Computed values

formula	symmetry	system	functional	remark	result	observed
La3MgN	Pmmm	(010) plane strained biaxially by -3%	HSE06	-	density of states within about 0.2 eV of the Fermi level 0.836 states/eV per atom; energy relative to the unstrained cell 11.05 meV/atom; mean in-plane stress, positive in tension -2.060 GPa	-
CaCu2SiSe3Te	Amm2	Cm order with 41% unlike pairs	PET-MAD-S 1.6 (machine-learned potential)	-	formation energy -0.72 eV per atom	-
Sc4Rh8Zn2AlGa	I4/mmm	-	r2SCAN	-	formation energy -0.97 eV per atom	-
In5N2As2Sb	R3m	[0001] axis strained uniaxially by -1%	PBEsol	-	volume 23.6 Å³ per atom	-
In5Lu3	Cmmm	-	PBEsol	without LO-TO splitting	highest zone-center phonon frequency 148 cm⁻¹	-
ZrAl4GeS10	Amm2	(100) plane strained biaxially by +0.5%	r2SCAN	-	volume 20.8 Å³ per atom	-
Cr2Co3Cu	P4/mmm	-	SevenNet-0 (machine-learned potential)	without LO-TO splitting	highest zone-center phonon frequency 261 cm⁻¹	-
C5H3ClN2O2	P1	at a pressure of 4 GPa	r2SCAN+D3(BJ)	-	lattice constant a 3.406 Å; lattice constant b 5.564 Å; lattice constant c 6.739 Å; density 2.123 g/cm³; mean distance to the nearest neighbour 1.223 Å; shortest distance from N to its first shell of neighbours 1.224 Å	C5H3ClN2O2 (P1): a = 3.76, b = 5.864, c = 7.019 Å (single crystal, 100 K, single-crystal X-ray diffraction, on the paper's own axes)
Pd2IrLa3Mg3	P-62m	-	N12	-	density of states within about 0.2 eV of the Fermi level 0.768 states/eV per atom	-
RuLa2LiO6	P2_1/c	+2.4% biaxial strain parallel to (001), zero out-of-plane strain	r2SCAN	-	net magnetic moment 0.30 μB per atom	-
Al5Pt4Ta	P4/mmm	lattice fixed to that of TaNi4Al5	r2SCAN-L	-	density of states within about 0.2 eV of the Fermi level 0.290 states/eV per atom	-
BaGa2B2O7	Cmcm	-	LDA	-	mean electron effective mass 0.43 electron masses	-